Computed values

1:2 ordered perovskite barium zinc tantalate by r²SCAN (remark: without LO-TO splitting) → highest phonon wavenumber at q = 0 (without LO–TO splitting) 811 cm⁻¹; vs measured: highest zone-centre phonon 806 cm⁻¹ (polycrystal, Raman)
CaDy2S4 [I-42d] by HSE (remark: without LO-TO splitting) → highest phonon wavenumber at q = 0 (without LO–TO splitting) 316 cm⁻¹
Zn2SnSe4 [I-42m] by r²SCAN (remark: without LO-TO splitting) → highest phonon wavenumber at q = 0 (without LO–TO splitting) 234 cm⁻¹
K2TeO3 (potassium tellurite) [P-3] by r2SCANh (remark: without LO-TO splitting) → highest phonon wavenumber at q = 0 (without LO–TO splitting) 784 cm⁻¹
AgIn3Sb2Te2 [P-4m2] by HSEsol (remark: without LO-TO splitting) → highest phonon wavenumber at q = 0 (without LO–TO splitting) 189 cm⁻¹
Sr3CaHf4O12 [Pm] by PBE0 (remark: without LO-TO splitting) → highest phonon wavenumber at q = 0 (without LO–TO splitting) 812 cm⁻¹
Ni3V2O8 (nickel orthovanadate) [Cmce] by r2SCAN+U (remark: without LO-TO splitting) → highest phonon wavenumber at q = 0 (without LO–TO splitting) 891 cm⁻¹; vs measured: highest zone-centre phonon 885 cm⁻¹ (orthorhombic Kagome-staircase, powder, 300 K, FTIR transmission)
monoclinic GaAlO3 [C2/m] by r2SCANh (remark: without LO-TO splitting) → highest phonon wavenumber at q = 0 (without LO–TO splitting) 815 cm⁻¹
In3AlSb4 [P-43m] by HSEsol (remark: without LO-TO splitting) → highest phonon wavenumber at q = 0 (without LO–TO splitting) 302 cm⁻¹
CuMg2InS4 [I-42m] by HSEsol (remark: without LO-TO splitting) → highest phonon wavenumber at q = 0 (without LO–TO splitting) 361 cm⁻¹
Gd2W4O15 [P21/c] by r2SCAN+U+rVV10 (remark: without LO-TO splitting) → highest phonon wavenumber at q = 0 (without LO–TO splitting) 1011 cm⁻¹
Na2Ge(OH)6 (sodium hexahydroxogermanate) [P-3] by r2SCAN+rVV10 (remark: without LO-TO splitting) → highest phonon wavenumber at q = 0 (without LO–TO splitting) 3663 cm⁻¹
Ga2Se5 [C2/m] by r2SCAN+D4 (remark: without LO-TO splitting) → highest phonon wavenumber at q = 0 (without LO–TO splitting) 311 cm⁻¹
TaO(PO4) [Pnma] by HSE (remark: without LO-TO splitting) → highest phonon wavenumber at q = 0 (without LO–TO splitting) 1258 cm⁻¹
Al5Sb3Te3 [Pmm2] by r2SCANh (remark: without LO-TO splitting) → highest phonon wavenumber at q = 0 (without LO–TO splitting) 365 cm⁻¹
NaNb3O8 (sodium triniobate) [P21/c] by HSE (remark: without LO-TO splitting) → highest phonon wavenumber at q = 0 (without LO–TO splitting) 934 cm⁻¹